Calculations on Cs2HfO3 in Cmce, orthorhombic with DFT-HSE06 yield a volume of 25.2 Å3/atom.

Calculations on the (101) surface of theta-CuAl2 in I4/mcm with DFT-r2SCAN yield a WF of 4.62 eV.

Calculations on Nb in Cu at 580 °C and −0.3 GPa with VASP (PBE) (remark: positive pressure is hydrostatic tension) yield an E_b(solute–vacancy) of 0.119 eV, a solute relaxation volume Ω_rel of 9.27 Å3, a frequency prefactor of 5.13 THz and a log10 of the solute diffusion coefficient in cm²/s of -12.07.

Calculations on HfO2: the (−111) surface of monoclinic HfO2 with 1 Cl, 1 O and 3 H added, structure 36a456 with our DFT code (PBEsol) yield a ΔE vs. initial structure of -5.11 eV.

With our DFT code (r²SCAN), we obtain for MoS2, doped with 10^20.55 cm⁻³ Nb, grown at 1100 °C with anion share 0.7 (remark: an upper limit) a log10 of the compensating charge concentration in cm⁻³ of 12.

With DFT-r2SCAN, we obtain for AcAlGe(110) in I41md, tetragonal a surface energy σ of 0.93 J m⁻².

With PBEsol ΔSCF, scaled to measurement, we obtain for K3YSi2O7 in P63/mmc, hexagonal an estimated energy of the first Ce³⁺ 4f–5d absorption band of 3.53 eV.

Calculations on ThU3Al8 in R3m with DFT-r2SCAN yield a volume of 20.2 Å3/atom.

Calculations on Cs3ScBr6 in P21/c, monoclinic with r²SCAN+rVV10 yield a crystallographic density D_x of 3.81 g/cm³, an E_compound − E_competing phases of 40 meV/atom and a cohesive energy (E_coh) of 3.58 eV atom⁻¹.

With DFT-r2SCAN, we obtain for Mo6SbS8 in R-3, rhombohedral a crystallographic density D_x of 5.71 g/cm³, a cohesive energy (E_coh) of 4.70 eV atom⁻¹ and a DOS at E_F of 0.456 per eV per atom.

Calculations on GdCu2(110) in Imma, orthorhombic with PET-MAD, on a structure that it relaxed and DFT didn't yield a N adsorption energy from a machine-learned potential (structure relaxed with the same potential) of -1.32 eV.

Calculations on CsPt4P in P4/mmm, tetragonal with DFT-r2SCAN yield a volume of 22.2 Å3/atom.

Calculations on NdNiAl in Pnma, orthorhombic with DFT-r2SCAN (remark: 4f moments left out) yield a net magnetization of 0.00 μB/atom. Experiment gives NdNiAl (Fe2P type, P-62m) a saturation moment per atom of 0.533 μB (printed per rare-earth atom).

Calculations on ThIr2Si2 in I4/mmm, tetragonal with DFT-PBEsol yield a ΔH_f of -1.09 eV atom⁻¹.

Calculations on CsCl-type ZrIr(110) with DFT-PBE yield a surface energy σ of 1.32 J m⁻².

With DFT-r2SCAN, we obtain for hcp hafnium(10-11) a WF of 3.94 eV. In experiments on Hf (P63/mmc), the work function is 3.9 eV (commercially pure, 0.2-3% Zr).

With r²SCAN (on a learned potential's structures, which DFT didn't relax again where its forces were small, with any size correction from that potential's own relaxations), we obtain for Cd2PCl2 in P21/c, monoclinic an E_m (Cl vacancy, 3D) of 0.33 eV.

Calculations on Ag2Si2O5 in Pc, monoclinic with DFT-r2SCAN yield a calculated energy band gap of 1.69 eV.

With band alignment in G0W0 (on r²SCAN's bands), we obtain for orthorhombic indium vanadate(011) a G0W0 electron affinity of the most stable surface of 4.09 eV.

With DFT-r2SCAN, we obtain for Ba2YO3F in P4/nmm a volume of 18.6 Å3/atom.

Calculations on RbICl in I4/mmm, tetragonal with r²SCAN+rVV10 yield a volume of 39.1 Å3/atom.

With DFT-r2SCAN, we obtain for Ni3ZnN in Pm-3m, cubic a volume of 10.3 Å3/atom.

With r²SCAN+rVV10, we obtain for potassium tetrasilicate(001) in C2, monoclinic an ionization potential (IP) of 5.22 eV.

With DFT-HSE06, we obtain for TlBiCl6 in C2/m a calculated energy band gap of 2.42 eV.